DFT results

r2SCAN+U run on Na3Fe7O12 (C2/m) finished: ΔE_f = -1.68 eV/atom
r2SCAN+rVV10 run on CaRh2GaSi (I4mm) finished: theoretical bandgap energy = 0.00 eV
r2SCAN run on calcium monophosphide (CaP) (P-62m) finished: magnetic moment = 0.00 μB/atom
r2SCAN+rVV10 run on Sr2CaSnSe4 (Cmmm) finished: magnetic moment = 0.00 μB/atom
r2SCAN run on delafossite AgRhO2 (R-3m) finished: incompressibility = 164 GPa
PBE run on VFe5Si2 (P4/mmm) finished: magnetic moment = 0.60 μB/atom
r2SCAN+U run on triclinic bismuth nickelate finished: maximum atomic magnetic moment μ_max = 1.66 μB, magnetization = 0.00 T, min(E_non-FM) − E_FM = -57 meV per magnetic atom; vs experimental value: ordered moment 1.76 μB (for Ni, 5 K, neutron powder diffraction)
r2SCAN+U+rVV10 run on NaNiWCl6 (P2221) finished: maximum atomic magnetic moment μ_max = 1.81 μB, magnetization = 0.00 T
r2SCAN+rVV10 run on Na2ReCl6 (Fm-3m) finished: volumetric mass density = 3.39 g/cm3, decomposition energy (negative if stable) = 87 meV per atom, atomisation energy per atom = 3.43 eV/atom
r2SCAN run on Ti3AlH (Pm-3m) finished: magnetic moment = 0.00 μB/atom
r2SCAN+U run on Mn3OsO6 (P1) finished: mean atomic volume = 11.1 Å³/atom
HSEsol run on LiMgGeSe3 (P-31m) finished: magnetic moment = 0.00 μB/atom